η2-AlCu, C2/m before relaxation / LDA / mean atomic volume 13.2 A^3/atom; vs experiment: volume = 14.03 Å³/atom (diffraction)
monoclinic WO3 (P2_1/c), biaxially strained by +2% in the (001) plane / PET-OMat-S (machine-learned potential) (remark: doubtful) / mean atomic volume 14.8 A^3/atom; vs experiment: unstrained WO3 (P21/c): volume = 13.22 Å³/atom (diffraction)
HfZrO4 (Cmmm) / PBEsol / isotropic aggregate VS 3.670 km s⁻¹ / Debye temperature derived from elastic moduli 524.6 K
LiMgH2 (P4/mmm) / WC / electronic density of states near the Fermi level (within about 0.2 eV) 0.210 states/eV per atom / Fermi velocity averaged over the Fermi surface 6.520 10⁵ m/s
TaSSe (P-6m2) / rev-vdW-DF2 / formation enthalpy -1.05 eV per atom
In6WO12 (R-3) / PBEsol / mean atomic volume 12.3 A^3/atom; vs experiment: volume = 12.19 Å³/atom (diffraction)
InGaAlAs3 (P3m1) / GFN1-xTB (tight binding) / arithmetic mean of the Voigt and Reuss shear moduli 18.93 GPa / VRH Young's modulus 51.39 GPa / elastic tensor component C11 93.81 GPa / elastic tensor component C12 46.28 GPa / elastic tensor component C13 41.01 GPa / elastic tensor component C33 95.54 GPa
half-Heusler TiNiSi / r2SCAN / computed band-gap energy 0.86 eV
Sb6Se2Te7 (C2/m) / LDA (remark: doubtful: it includes the strain energy of another functional's geometry) / formation enthalpy -0.12 eV per atom
CaCo2Ge2O8 (Cc) / PBE+U / net magnetic moment μ 0.61 μ_B/atom
HfSnTi2O8 (P2) / LDA (remark: doubtful) / effective mass of electrons 1.29 m_0
Pd2In2Bi (P3m1) / PET-OMat-S (machine-learned potential) (remark: without LO-TO splitting) / top zone-centre optical mode 176 cm⁻¹
TiS2, sheet / PET-OMAD-S (machine-learned potential) / in-plane ⟨Y2D⟩ 69.50 N/m
MoSe2, sheet / PBE / effective mass of electrons 0.53 m_0
BiSbSe3 (Cc), +2% biaxial strain in the (100) plane, other dimensions held / WC (remark: doubtful: the gap is so narrow that the bands may be inverted) / effective mass of electrons 0.50 m_0
Pt8GeSi3 (Pm) / r2SCAN / computed band-gap energy 0.00 eV
RbOH (Cmcm), biaxially strained by -2% in the (001) plane / PET-OMat-S+D3(BJ) (machine-learned potential) (remark: without LO-TO splitting) / top zone-centre optical mode 3736 cm⁻¹
PbTi2SnO6 (P4/mmm) / PBE (remark: doubtful) / effective mass of electrons 0.69 m_0
InAl (R-3m), under an applied pressure of 2 GPa / RPBE / electronic density of states near the Fermi level (within about 0.2 eV) 0.422 states/eV per atom / Fermi velocity averaged over the Fermi surface 14.00 10⁵ m/s
MoReS4 (P-6m2), lattice fixed to that of MoReSe4 / PBE / electronic density of states near the Fermi level (within about 0.2 eV) 0.410 states/eV per atom
SnGe (P6_3mc), -0.8% [11-20] uniaxial strain / LDA / lowest q = 0 optical phonon frequency ν_opt (minus sign if imaginary) 39.40 cm⁻¹
B1 KCl, (001) in-plane biaxial strain of -3.6%, no out-of-plane cell relaxation / PBEsol / energy difference ΔE with respect to the unstrained lattice 13.52 meV per atom / average of the two in-plane principal stresses (tension taken as positive) -2.271 GPa
Pb2ZrTiO6 (P4/mmm), lattice fixed to that of Ba2ZrTiO6 / HSEsol / computed band-gap energy 3.24 eV
HfZrTiN3 (P3m1) / PET-MAD-S 1.6 (machine-learned potential) / lowest q = 0 optical phonon frequency ν_opt (minus sign if imaginary) 115.8 cm⁻¹
NbSnS4, sheet / LDA / electronic density of states near the Fermi level (within about 0.2 eV) 0.445 states/eV per atom
fcc Pt / r2SCAN / electronic density of states near the Fermi level (within about 0.2 eV) 1.747 states/eV per atom / Fermi velocity averaged over the Fermi surface 4.293 10⁵ m/s
ZrIn3 (Pm-3m) / PET-MAD-S 1.6 (machine-learned potential) / formation enthalpy -0.31 eV per atom
Zn8SnSiGe2 (I4/mmm) / optB88-vdW / electronic density of states near the Fermi level (within about 0.4 eV) 0.222 states/eV per atom
Mn6IrNi (P4/mmm) / MACE-MPA-0 (machine-learned potential) / arithmetic mean of the Voigt and Reuss shear moduli 110.6 GPa / VRH Young's modulus 256.9 GPa / elastic tensor component C11 224.3 GPa / elastic tensor component C12 71.36 GPa / elastic tensor component C13 86.32 GPa / elastic tensor component C33 201.7 GPa
Au5Sb (R32) / PET-OMat-S (machine-learned potential) / bulk modulus B0 115 GPa
AgCu2Sn (F-43m) / PBEsol / electronic density of states near the Fermi level (within about 0.2 eV) 0.223 states/eV per atom / Fermi velocity averaged over the Fermi surface 11.89 10⁵ m/s / elastic tensor component C11 104.3 GPa / elastic tensor component C12 119.2 GPa / elastic tensor component C44 35.31 GPa
zinc-blende AlAs (F-43m), +1.2% [001] uniaxial strain / PBE+D3(BJ) / mean atomic volume 23.0 A^3/atom; vs experiment: unstrained AlAs (F-43m): volume = 22.67 Å³/atom (diffraction)